DFT results

1. NaCa2CuS3 (R3m): AFQMC on cohesion (against r2SCAN) correction by AFQMC to the cohesive energy -0.08 eV per atom
2. Te₂S₃ (C2): r2SCAN+rVV10 density 4.07 g/cm³, energy above competing phases 26 meV/atom, cohesive energy 2.82 eV/atom
3. MnCo₃ (Pm3̄m): PBEsol largest atomic moment 2.06 μB, magnetisation 0.41 T, size of the spin polarisation at Fermi level 34 %, lead of parallel spins over the best other order 96 meV per magnetic atom; vs measured: Co0.75Mn0.25 (alloy, Fm-3m): ordered moment 0.6 μB (for Co, average moment), saturation moment per atom 0.5 μB (magnetisation)
4. NiAlAsSe (P3̄m1): r2SCAN+rVV10 calculated band gap 0.00 eV
5. ScMg₂Si₂ (P2₁/c): r2SCAN volume 19.6 Å³/atom
6. Sc₂IrO₅ (P2₁/c): r2SCAN density 6.72 g/cm³, energy above competing phases 119 meV/atom, cohesive energy 6.32 eV/atom
7. Co₂B₆O₉F₃(NO₃) (R3̄): r2SCAN+U+rVV10 volume 9.2 Å³/atom
8. Co₃Si (Cmcm), double counting: fixed, bands: pbesol, kelvin: 600: PBEsol+DMFT at 600 K with a fixed double counting, paramagnetic paramagnet's gap by DMFT 0.0 eV, mass enhancement by DMFT 2.02, electronic heat capacity coefficient γ by DMFT, per formula unit 48.4 mJ/(mol K²), paramagnet's largest lasting local moment along one axis by DMFT 0.86 μB, largest instantaneous local moment along one axis by DMFT 1.61 μB; vs measured: Co3Si (phase not stated): band gap 0 eV (metallic, no gap)
9. La₃AuO₆ (P2₁/c): HSE06 calculated band gap 3.63 eV
10. Ba₂Sr₂Ag₂PbBi₂Te₆ (R3̄m): r2SCAN+rVV10 shear modulus 15 GPa, Young's modulus 40 GPa
11. SrLaCuN2 (I4mm): r2SCAN calculated least direct gap 0.91 eV
12. Ba₂Mg(NH₂)₆ (R3̄): r2SCAN volume 10.1 Å³/atom
13. YGa4N5 (Cmc21): r2SCAN volume 12.0 Å³/atom
14. Be2GeON2 (P3m1): r2SCAN net magnetic moment 0.00 μB/atom
15. HfZr3C2 (R-3m): r2SCAN volume 17.2 Å³/atom
16. Li₂CuVO₄ (Pmn2₁): r2SCAN+U formation energy -2.10 eV/atom